Crystal & Symmetry & System & Functional & Remark & Computed band gap [eV] & expt. \\
\hline
AuCu$_3$OS & R3m, #160 & - & HSE06 hybrid DFT & - & 2.46 & - \\
MnPdSi (manganese palladium silicide) & P-62m, #189 & - & DFT (PBE) & - & 0.00 & - \\
In6TeS5 & - & sheet & DFT (PBEsol) & - & 1.86 & - \\
Y$_2$ZnSe$_4$ (yttrium zinc selenide) & Fd-3m, #227 & - & r2SCAN meta-GGA & - & 0.69 & - \\
half-Heusler TiNiSi & - & - & PBE0 & - & 1.67 & - \\
B33 ZrNi & - & (001)-oriented surface, 8.0-Å-thick slab & r2SCAN meta-GGA & - & 0.00 & bulk ZrNi (CrB type, Cmcm): band gap = 0 eV (a metal, no gap) \\
SiH & P-3m1, #164 & sheet, N = 2 layers & PBE0@PBE & doubtful: differences from other cells or methods may come from unequal k-meshes, smearings or other settings & 3.54 & - \\
fluorite-type CoSi$_2$ & Fm-3m, #225 & - & RPBE & - & 0.00 & - \\
Al$_4$B$_4$N$_4$AsP$_3$ & P-6m2, #187 & - & HSE06 hybrid DFT & - & 0.37 & - \\
Li$_4$ClF$_3$ & Pm-3m, #221 & - & DFT-LDA & - & 7.57 & - \\
FeNiB$_2$ (iron nickel boride) & Pmn2$_1$, #31 & (010)-oriented surface, 15.2-Å-thick slab & DFT-LDA & doubtful & 0.00 & - \\
Se & C2, #5 & - & rVV10 & - & 0.56 & Se (grey (trigonal), P3121): band gap = 1.8 eV \\
SnGe & Imm2 & (010) surface, 7.2 Å film, hydrogen-capped & HSE06 hybrid DFT & - & 0.67 & - \\
SnGeO$_4$ & Cmmm, #65 & - & HSE06 hybrid DFT & - & 2.44 & - \\
AlTaO4 & C2/m & (100) surface, 11.6 Å film & DFT-LDA & - & 3.75 & - \\
ZrMoN$_2$ (zirconium molybdenum nitride) & P-6m2, #187 & - & DFT-LDA & - & 0.00 & - \\
GaAlPSb & R3m, #160 & (11-20)-oriented surface, 8.3-Å-thick slab & DFT-LDA & - & 0.94 & - \\
GeSiAs$_2$O & Cc, #9 & - & HSE06@PBE & - & 1.31 & - \\
4H-Ge & P63/mmc & (0001) surface, 6.7 Å film, hydrogen-capped & r2SCAN meta-GGA & - & 0.87 & - \\
Hf$_2$TiVO$_8$ (hafnium titanium vanadium oxide) & P-1, #2 & - & AM05 & - & 0.00 & - \\
fluorite-type LuH$_2$ & Fm-3m, #225 & (111)-oriented surface, 11.6-Å-thick slab & DFT (PBE) & - & 0.00 & bulk LuH2 (cubic fluorite, Fm-3m): band gap = 0 eV (metallic, no gap) \\
InGaAlSb3 & Imm2 & (010) surface, 8.9 Å film & HSE06@PBE & - & 1.14 & - \\
NaInSe$_2$ (sodium indium selenide) & R-3m, #166 & (11-20)-oriented surface, 6.0-Å-thick slab & HSE06@PBE & - & 1.81 & - \\
Y3In2Ga3N8 & Cm & - & PBE0@PBE & - & 2.72 & - \\